{"compound": "Ga4BSb5", "space_group": "Imm2, #44", "method": "PBEsol", "energy of formation [eV per atom]": 0.04}
{"compound": "VNbW2C2", "space_group": "Pm", "method": "HSE06", "remark": "doubtful: it includes the strain energy of another functional's geometry", "energy of formation [eV per atom]": -0.35}
{"compound": "CdHg2TeSSe", "space_group": "P21, #4", "method": "r²SCAN", "energy of formation [eV per atom]": -0.38}
{"compound": "ordered Ga0.2Al0.8N", "space_group": "Immm, #71", "method": "PBEsol", "energy of formation [eV per atom]": -1.15}
{"compound": "Ti4CuGaN2", "space_group": "P-6m2, #187", "method": "LDA", "energy of formation [eV per atom]": -1.31}
{"compound": "CdRhNiPb", "space_group": "F-43m", "method": "PBEsol", "energy of formation [eV per atom]": 0.07}
{"compound": "Zr2RuRh", "space_group": "Fm-3m, #225", "method": "HSE06", "remark": "doubtful: it includes the strain energy of another functional's geometry", "energy of formation [eV per atom]": -0.86}
{"compound": "Sr4P3N", "space_group": "Cm, #8", "method": "r2SCAN+SOC", "energy of formation [eV per atom]": -0.93}
{"compound": "Au3Si", "space_group": "Pmm2", "method": "HSE06", "energy of formation [eV per atom]": 0.18}
{"compound": "Zn3Ta2O8", "space_group": "Cmce", "method": "r²SCAN", "energy of formation [eV per atom]": -2.32}
{"compound": "Ga2Al4P3As3", "space_group": "P3m1, #156", "method": "r²SCAN", "energy of formation [eV per atom]": -0.60}
{"compound": "TaVMo2", "space_group": "C2/m, #12", "method": "PBEsol", "energy of formation [eV per atom]": -0.07}
{"compound": "Pb2AlNbO6", "space_group": "Fm-3m, #225", "method": "SevenNet-0 (machine-learned potential)", "energy of formation [eV per atom]": -2.12}
{"compound": "MgNb2O6", "space_group": "Amm2, #38", "expt.": "MgNb2O6 (Pbcn): formation enthalpy = -2576 kJ/mol (powder, DSC heat of reaction of MgO with Nb2O5)", "method": "r2SCAN+D3(BJ)", "energy of formation [eV per atom]": -2.77}
{"compound": "La3NOSeS", "space_group": "Cm, #8", "method": "PBEsol", "energy of formation [eV per atom]": -2.36}
{"compound": "BaIn2Sb", "space_group": "P4mm, #99", "method": "r²SCAN", "energy of formation [eV per atom]": -0.64}
{"compound": "CdLa2", "space_group": "Cmcm", "method": "PBEsol", "energy of formation [eV per atom]": -0.20}
{"compound": "SnGeSi4", "space_group": "Imm2, #44", "method": "PET-OMat-S (machine-learned potential)", "energy of formation [eV per atom]": 0.10}
{"compound": "Na3SeO4H", "space_group": "P-43m, #215", "method": "MACE-MPA-0 (machine-learned potential)", "energy of formation [eV per atom]": -1.21}
{"compound": "YNb2Al4", "space_group": "I4/mmm, #139", "method": "PBEsol", "energy of formation [eV per atom]": -0.43}
{"compound": "ordered Sn0.2Si0.8C", "space_group": "I-4, #82", "method": "PET-OMAD-S+D3(BJ) (machine-learned potential)", "energy of formation [eV per atom]": -0.07}
{"compound": "Co7Al", "space_group": "Fm-3m", "method": "PET-OMat-S (machine-learned potential)", "energy of formation [eV per atom]": -0.07}
{"compound": "ScAgS2", "space_group": "P-421m, #113", "method": "TM", "energy of formation [eV per atom]": -1.26}
{"compound": "Zr2VMo2", "space_group": "R-3m, #166", "method": "PET-MAD-S 1.6 (machine-learned potential)", "energy of formation [eV per atom]": 0.10}